rev-vdW-DF2 run on Fe₃Ge (Fm3̄m, no. 225) finished: average DOS within approximately ±0.4 eV of the Fermi level = 0.929 states/eV per atom, DOS spin polarization near EF = -9.94 %, maximum local spin moment = 2.550 μB; vs expt.: Fe3Ge (Pm-3m): ordered moment = 2.2 μB (for Fe, magnetization and Mossbauer spectroscopy)
r2SCAN+D3(BJ)-ATM run on YHSe2, neutral Y vacancy in a sheet, 32-atom cell finished: net spin magnetization integrated over the cell = 1 μB, maximum local spin moment = 0.152 μB
r2SCAN run on Mn4CuO8 (C2/m), (100) surface, 11.3 Å film finished: WF = 4.27 eV
r2SCAN+D3(BJ) run on Hf₄TaSe₁₀ (P3̄m1, no. 164), neutral F interstitial defect, supercell size: 45 atoms finished: max. displacement of host atoms = 0.517 Å
PET-OMat-S (machine-learned potential) run on SnGe₁₂Si₃ (Pm, no. 6), neutral Si vacancy (site 3 of 3), 32 atoms per supercell, pure elements as reference finished: E_form = 1.20 eV
r2SCAN+D3(BJ) run on Ta₂Mo₃S₅Se₅ (Cm, no. 8) finished: average DOS within approximately ±0.4 eV of the Fermi level = 0.366 states/eV per atom
HSE06 run on Sr₂CuO₂ClI(100) slab (I4mm, no. 107), film thickness 7.9 Å finished: average DOS within approximately ±0.2 eV of the Fermi level = 0.128 states/eV per atom
PBEsol run on rocksaline MgMoN₂, substitutional Ru on the Mg site, 1 out of 8 finished: ΔE_sub = 4.91 eV
r2SCAN run on Rb₂ZnAsH(100) slab (P2₁/m, no. 11), film thickness 13.4 Å finished: surface energy γ = 0.13 J m⁻²
PBEsol run on Y3Se2S2 (C2/m), (001) surface, 6.8 Å film finished: WF = 3.98 eV
r2SCAN run on In₂PBi (I4̄2d, no. 122) finished: unit-cell edge length a = 6.343 Å, lattice parameter c = 12.50 Å, density ρ = 6.203 g/cm3, mean NN distance = 2.664 Å, closest atom–atom distance = 2.586 Å
PBEsol run on Mg₈Rh₂Au(001) slab (C2/m, no. 12), film thickness 18.5 Å finished: WF = 3.63 eV
MS0 run on BaAg₂Sb₂ (P4/nmm, no. 129) finished: average DOS within approximately ±0.2 eV of the Fermi level = 0.324 states/eV per atom
HSE06 run on germanium selenide (Cm, no. 8), neutral Ge vacancy (3-fold site), supercell size: 30 atoms finished: calculated largest gap near EF = 0.628 eV, calculated HOMO-LUMO gap = 0.504 eV; vs expt.: undoped GeSe (orthorhombic, Pnma): band gap = 1.16 eV
HSE06 run on HfZr₅RuS (P1, no. 1) finished: calculated band gap Eg = 0.00 eV
WC run on RhPt₈Pd₂(100) slab (C2/m, no. 12), film thickness 6.8 Å (remark: doubtful: it includes the strain energy of another functional's geometry) finished: surface energy γ = 2.25 J m⁻²